First-principles data

We ran HSEsol on LiMgVO4 (space group Cmcm, orthorhombic) and found that its volume per atom is 10.5 Å³ per atom. As measured, it has a volume of 10.80 Å³/atom (293 K, diffraction).
When YAG (yttrium aluminium garnet) is calculated with r2SCAN, at 300 K with vibrations, the volume per atom is 10.9 Å³ per atom. As measured, it has a volume of 10.80 Å³/atom (293 K, diffraction).
When Rb(H2SeO3)(HSeO3) (space group P212121) is calculated with r2SCAN0, the volume per atom is 13.7 Å³ per atom. Measurements on it find a volume of 13.74 Å³/atom (diffraction).
We ran HSE on rock-salt barium monoselenide and found that its theoretical minimum direct band gap is 3.06 eV. As measured, it has a smallest direct gap of 3.66 eV (NaCl type, single crystal, 2 K, direct gap at X point).
When ferrous aluminate (space group Fd-3m, cubic) is calculated with HSEsol, the isotropic shear modulus is 87.3 GPa, the orientation-averaged Young's modulus is 231 GPa, the Poisson's ratio (polycrystalline average) is 0.323, the elastic constant C11 is 285 GPa, the elastic constant C12 is 183 GPa and the elastic constant C13 is 183 GPa. Measurements on it find a shear modulus of 84.5 GPa (single crystal, MHz ultrasonics), a Poisson's ratio of 0.324 (spinel, 298 K, Hill average from single-crystal constants, ultrasonic pulse), a C11 of 266 GPa (hercynite, spinel, single crystal, 298 K) and a C12 of 182.5 GPa (hercynite, spinel, single crystal, 298 K).
When lacunar spinel GaV4S8 (space group F-43m, cubic) is calculated with PBE0, the lattice parameter a is 9.881 Å. Experimentally, GaV4S8 (F-43m) has a = 9.665 Å (295 K, synchrotron powder X-ray diffraction).
We ran HSE on B20 cobalt monosilicide (space group P213, cubic) and found that its isotropic shear modulus is 113 GPa, its orientation-averaged Young's modulus is 287 GPa, its Poisson's ratio (polycrystalline average) is 0.269, its elastic constant C11 is 342 GPa, its elastic constant C12 is 141 GPa and its elastic constant C13 is 141 GPa. Experimentally, CoSi (P213) has a C11 of 345.3 GPa (single crystal, 300 K) and a C12 of 133.2 GPa (single crystal, 6.5 K, sound velocities).
We ran optB88-vdW on sodium metaborate (space group R-3c, rhombohedral) and found that its theoretical band gap is 4.32 eV.
We ran optB88-vdW on sodium bromate (space group P213, cubic) and found that its theoretical band gap is 4.35 eV. Experimentally, it has an optical gap of 4.85 eV (single crystal, fundamental absorption, indirect transitions, optical absorption).
When Ba2SmInSe5 (space group Cmc21) is calculated with SCAN, the lattice parameter a is 4.313 Å, the length of lattice vector b is 19.075 Å and the c is 13.412 Å. Experiment gives it a = 4.287, b = 18.805, c = 13.25 Å (153 K, diffraction, on the paper's own axes).
We ran r²SCAN on full-Heusler Co2VGa and found that its lattice parameter a is 5.718 Å. In the lab, it shows a = 5.779 Å (Heusler).
We ran revPBE+D3 on cubic caesium silver bismuth bromide and found that its highest phonon frequency as q → 0 including the nonanalytic term is 173 cm-1.
We ran vdW-DF-cx on C15 NbCr2 (space group Fd-3m, cubic) and found that its μ_spin(Nb) is 0.00 Bohr magnetons and its μ_spin(Cr) is 0.00 Bohr magnetons.
We ran rev-vdW-DF2 on cubic mercury difluoride and found that its theoretical band gap is 0.83 eV.
We ran GGA-PBEsol on SiI4 (space group Pa-3) and found that its lattice parameter a is 11.919 Å. In experiments on it, a = 12.01 Å (cubic).
We ran vdW-DF2 on boron nitride (space group F-43m, cubic) and found that its bulk modulus K is 346 GPa. Experimentally, it has a bulk modulus of 377 GPa (synchrotron powder diffraction in a diamond anvil cell to 66 GPa).
When D022 VPt3 is calculated with rVV10 (remark: in its own antiferromagnetic order), the net magnetization is 0.00 Bohr magnetons per atom. As measured, it has a saturation moment per atom of 0.025 μB (4.2 K, high-field magnetization to 150 kOe).
We ran optB86b-vdW on pyrochlore ytterbium dititanate and found that its volume per atom is 11.6 Å³ per atom. When it is measured, the volume is 11.48 Å³/atom (293 K, diffraction).
We ran r2SCAN0 on lead(II) chromate (space group P21/c, monoclinic) (r2SCAN-optimized structure) and found that its theoretical band gap is 3.74 eV. Experiment gives it a band gap of 2.3 eV (monazite, monoclinic P21/n, optical absorption).
When hexagonal lanthanum oxysulphide (space group P-3m1, trigonal) (r2SCAN-optimized structure) is calculated with an optimally tuned hybrid with spin-orbit coupling, the theoretical minimum direct band gap is 5.10 eV.
We ran vdW-DF2 on wolframite indium orthotantalate and found that its elastic constant C33 is 265 GPa, its elastic constant C44 is 72.0 GPa and its elastic constant C66 is 56.6 GPa.
We ran RPBE on iron thiophosphate (space group C2/m, monoclinic) (remark: without LO-TO splitting) and found that its top zone-centre optical mode is 545 cm-1. Experimentally, it has a highest zone-centre phonon of 580 cm⁻¹ (at room temperature, by Raman scattering, on a single crystal).
When KY(TeO3)2 (space group Pnma, orthorhombic) is calculated with RPBE, the lattice parameter a is 14.383 Å, the length of lattice vector b is 6.110 Å and the c is 9.273 Å. As measured, KY(TeO3)2 (Pnma) has a = 13.563, b = 5.991, c = 8.56 Å (298 K, diffraction, on the paper's own axes).
We ran revTPSS on Zr2Co (space group I4/mcm, tetragonal) and found that its volume per atom is 17.9 Å³ per atom. When Zr2Co (I4/mcm) is measured, the volume is 18.62 Å³/atom (diffraction).
When beta-iron monoboride is calculated with HSE06+D3, the isotropic shear modulus is 150 GPa, the orientation-averaged Young's modulus is 349 GPa, the Poisson's ratio (polycrystalline average) is 0.166, the elastic constant C11 is 312 GPa, the elastic constant C12 is 51.9 GPa and the elastic constant C13 is 103 GPa. Experiment gives it a Young's modulus of 343.23 GPa (293 K) and a Poisson's ratio of 0.15.
When rock-salt ytterbium(III) phosphide is calculated with r2SCAN+D4, the bulk modulus K is 78 GPa. Experiment gives YbP (Fm-3m) a bulk modulus of 104 GPa (295 K, synchrotron powder X-ray diffraction under pressure).
We ran HSE on nickelous carbonate (space group R-3c, rhombohedral) and found that its lattice parameter a is 4.598 Å and its c is 14.805 Å. Experimentally, NiCO3 (R-3c) has a = 4.598, c = 14.723 Å (calcite type, 299 K, X-ray diffraction).
We ran HSE06+D3 on Ba3Er2P4S16 (space group Pbcn, orthorhombic) and found that its volume per atom is 23.5 Å³ per atom. Measurements on it find a volume of 24.56 Å³/atom (293 K, diffraction).
We ran BEEF-vdW, with its ensemble's spread on cubic Laves phase LaRu2 and found that its ΔEf is -0.14 eV/atom.
When lanthanum orthovanadate (space group P21/c, monoclinic) is calculated with vdW-DF2, the ΔEf is -3.39 eV/atom.
We ran r2SCAN+D3 on strontium hexaferrite (SrM) (remark: D3 may have made this false) and found that its volume per atom is 10.6 Å³ per atom. As measured, it has a volume of 10.81 Å³/atom (293 K, diffraction).
We ran GGA-PBE on Cd4As2I3 (space group Pa-3) and found that its ΔEf is -0.37 eV/atom.